Lu2Cu2In(101) slab in P4/mbm, No. 127, d_slab = 9.8 Å
functional: r2SCAN
surface formation energy: 1.46 J m-2

WSeTe in C2/m, No. 12, isolated sheet, 2L
functional: HLE17
calculated energy gap: 0.00 eV

YbAu2(110) slab in I4/mmm, No. 139, d_slab = 10.3 Å
functional: HSE06
vacuum work function: 3.35 eV

AuCuSeS3 in P21/m, No. 11
functional: r2SCAN+rVV10
atomic volume: 19.9 Å³/atom

HgAlBSnO6 in R3, No. 146
functional: HSE06
remark: doubtful: the cell and its end members may not have kept one structure
formation energy referenced to the R-3 phases of HgB2SnO6 and HgAl2SnO6: 154.2 meV per atom

Ti2Rh in I4/mmm, No. 139, Si(Ti), substituted fraction x = 1/18
functional: r2SCAN
cell parameter a: 3.031 Å
c: 9.811 Å
⟨d⟩ from the doped site to its 14 NNs: 2.863 Å
change in average atomic volume: -1.192 %

InGa5P2As4 in Pmm2, No. 25, Cd(Ga) (site 1 of 5), substituted fraction x = 1/10
functional: optB88-vdW
remark: doubtful: it includes the strain energy of another functional's geometry
energy of substitution: 1.17 eV

Fe3Pt2, thin film exposing the (001) face, ~9 Å slab cut parallel to the {100} planes of the cubic parent structure
functional: LDA
vacuum work function: 4.87 eV

Ni6TiGe4 in P-6m2, No. 187
functional: vdW-DF-C09
electronic density of states near the Fermi level (within about 0.4 eV): 0.598 states/eV per atom

Ta2VC2(11-20) slab in R-3m, No. 166, d_slab = 6.1 Å
functional: r2SCAN+SOC
remark: doubtful: it includes the strain energy of another functional's geometry
surface formation energy: 3.59 J m-2

PdZn5 in Amm2
functional: rev-vdW-DF2
electronic density of states near the Fermi level (within about 0.2 eV): 0.263 states/eV per atom

CdHgTe2 in I-42d, No. 122, Pb(Cd), substituted fraction x = 1/8
functional: HSE06
remark: doubtful: the step to a band edge, which was taken from another method's bands, may not hold here
calculated largest gap near E_F: 0.503 eV
calculated energy separation between the highest filled and lowest empty states: 0.503 eV

Ca2AlSi, thin film exposing the (010) face, thickness: approx. 11 Å, indexing: ordered cell, substitution: Sr for outermost Ca
functional: r2SCAN
vacuum work function: 3.12 eV

Cu3AsSe4 in Pmn21, No. 31
functional: PBEsol
electronic density of states near the Fermi level (within about 0.4 eV): 0.392 states/eV per atom

Tl5HgNb2S8 in I-4m2, far pair
functional: r2SCANh
calculated largest gap near E_F: 1.562 eV
calculated energy separation between the highest filled and lowest empty states: 1.562 eV

antifluorite Li2Te
functional: PBEsol
average ε_∞: 5.110
n_∞ (orientational average): 2.261
extraordinary minus ordinary refractive index: 0.000

TaCoRu in Imma
functional: PET-OMat-S (machine-learned potential)
θ_D from the mean sound velocity: 355.2 K

Y2Rh2Zn in Immm, No. 71
functional: r2SCAN+D3(BJ)
heat of formation: -0.82 eV/atom

InGa4P5(11-20) slab in R3m, No. 160, d_slab = 7.8 Å
functional: PBEsol
valence band maximum below the vacuum level: 5.34 eV

Ba2WO5 in Pnma, Se substituting for O (site 3 of 4), 1 in 20
functional: r2SCAN
energy of substitution: 3.93 eV

MoNi2Zn, (110) film, about 7 Å thick, with Cr for the outermost Mo
functional: r2SCAN
vacuum work function: 4.51 eV

chalcopyrite AgInTe2, Al(In), with 25% aluminum
functional: PBEsol
calculated largest gap near E_F: 0.300 eV
calculated energy separation between the highest filled and lowest empty states: 0.300 eV
observed: undoped AgInTe2 (I-42d): band gap 1.04 eV

Y3PtIn3Sn2(10-10) slab in P-62m, No. 189, d_slab = 13.0 Å
functional: PBEsol
vacuum work function: 3.53 eV

MgCu2Se2 in R-3m, (11-20) surface, 7.8 Å film
functional: r2SCAN
electron affinity (EA): 3.86 eV